DFT results

Calculations on monoclinic tungsten(IV) oxide (#14) with r²SCAN+D4 yield a cell parameter a of 5.552 Å, a cell parameter along the b axis of 4.904 Å, a lattice parameter c of 5.662 Å and an angle between the a and c axes of 120.77 °. Experiment gives it a = 4.86, c = 2.77 Å (distorted rutile, rutile-type subcell of distorted structure, on the paper's own axes). Calculations on the rubidium indium sulfide RbInS2 (#15) with HSE06+D3 yield a cell parameter a of 10.963 Å, a cell parameter along the b axis of 10.962 Å, a lattice parameter c of 15.441 Å and an angle between the a and c axes of 100.28 °. When it is measured, a = 11.065, b = 11.064, c = 15.58 Å (single crystal, 153 K, single-crystal X-ray diffraction, on the paper's own axes). With LDA, we obtain for antiferroelectric orthorhombic sodium metaniobate (#57) a cell parameter a of 5.420 Å, a cell parameter along the b axis of 5.493 Å and a lattice parameter c of 15.317 Å. When it is measured, a = 5.503, b = 5.568, c = 15.516 Å (diffraction, on the paper's own axes). With revPBE+D3, we obtain for C40 chromium disilicide (#180) a cell parameter a of 4.317 Å and a lattice parameter c of 6.253 Å. Measurements on CrSi2 (P6222) find a = 4.431, c = 6.371 Å (hexagonal). With AM05, we obtain for the barium aluminum selenide BaAl4Se7 (#7) a cell parameter a of 7.662 Å, a cell parameter along the b axis of 6.565 Å, a lattice parameter c of 14.800 Å and an angle between the a and c axes of 121.06 °. With optB86b-vdW, we obtain for ZrSe3 (zirconium triselenide) (#11) a cell parameter a of 5.420 Å, a cell parameter along the b axis of 3.747 Å, a lattice parameter c of 9.465 Å and an angle between the a and c axes of 97.42 °. Experiment gives it a = 5.415, b = 3.753, c = 9.473 Å (295 K, powder X-ray diffraction, on the paper's own axes). With r²SCAN, we obtain for CrB-type NiPr a cell parameter a of 3.856 Å, a cell parameter along the b axis of 10.713 Å and a lattice parameter c of 4.311 Å. In experiments on NiPr (Cmcm), a = 3.831, b = 10.543, c = 4.369 Å (diffraction, on the paper's own axes). With r²SCAN, we obtain for rutile nickelous fluoride a cell parameter a of 4.653 Å and a lattice parameter c of 3.064 Å. In the lab, NiF2 (P42/mnm) shows a = 4.65, c = 3.08 Å (rutile). Calculations on tetragonal bismuth(III) oxychloride (#129) with revPBE (remark: it relaxed far from the starting structure) yield a cell parameter a of 3.925 Å and a lattice parameter c of 10.138 Å. Experiment gives BiOCl (P4/nmm) a = 3.891, c = 7.369 Å (PbFCl type, 299 K). Calculations on α-indium monochloride with HSEsol yield a cell parameter a of 12.153 Å. In the lab, it shows a = 12.373 Å (β (yellow, cubic)). Calculations on BaTe4O9 (#15) with BLYP yield a cell parameter a of 21.026 Å, a cell parameter along the b axis of 4.684 Å, a lattice parameter c of 23.912 Å and an angle between the a and c axes of 112.17 °. Calculations on antifluorite dipotassium telluride with vdW-DF3-opt2 yield a cell parameter a of 8.095 Å. Experiment gives K2Te (Fm-3m) a = 8.152 Å (antifluorite).